AcN in #186, +1.5% equibiaxial strain in (0001) | DFT-PBEsol (remark: without LO-TO splitting) | highest zone-center phonon 358 cm⁻¹
Y2InN3 in #164 | MACE-MPA-0 (machine-learned potential) (remark: without LO-TO splitting) | highest zone-center phonon 504 cm⁻¹
ordered Al0.25In0.75P in #215, -1% axial strain in the [110] direction | DFT-PBEsol (remark: without LO-TO splitting) | highest zone-center phonon 398 cm⁻¹
rosiaite-type PbSb2O6, +0.8% equibiaxial strain in (10-10) | DFT-PBEsol (remark: without LO-TO splitting) | highest zone-center phonon 626 cm⁻¹
TiCu in #187 | EAM (force field) (remark: doubtful: it relaxed to a cell whose proportions differ from the given one's by over 8%; without LO-TO splitting) | highest zone-center phonon 282 cm⁻¹
Rb4PtPdC4 in P-3m1, +3% biaxial strain in the (0001) plane | revPBE (remark: without LO-TO splitting) | highest zone-center phonon 1791 cm⁻¹
ZrS2 in #225 | DFT-PBEsol (remark: without LO-TO splitting) | highest zone-center phonon 270 cm⁻¹; vs measured: ZrS2 (1T trigonal, P-3m1): highest zone-centre phonon = 334 cm⁻¹ (300 K, micro-Raman spectroscopy)
Mo3TlN in #221 | PET-OMat-S (machine-learned potential) (remark: without LO-TO splitting) | highest zone-center phonon 503 cm⁻¹
NiAuAg2In2 in #156 | SevenNet-0 (machine-learned potential) (remark: without LO-TO splitting) | highest zone-center phonon 143 cm⁻¹
NiSbTe4 in #10 | DFT (LDA) (remark: without LO-TO splitting) | highest zone-center phonon 190 cm⁻¹
Ag2Se in #224 | CHGNet 0.3.0 (machine-learned potential) (remark: without LO-TO splitting) | highest zone-center phonon 240 cm⁻¹
diamond cubic Sn | DFT-r2SCAN (remark: without LO-TO splitting) | highest zone-center phonon 191 cm⁻¹; vs measured: Sn (alpha-Sn, diamond structure, Fd-3m): highest zone-centre phonon = 197 cm⁻¹ (film, Raman spectroscopy)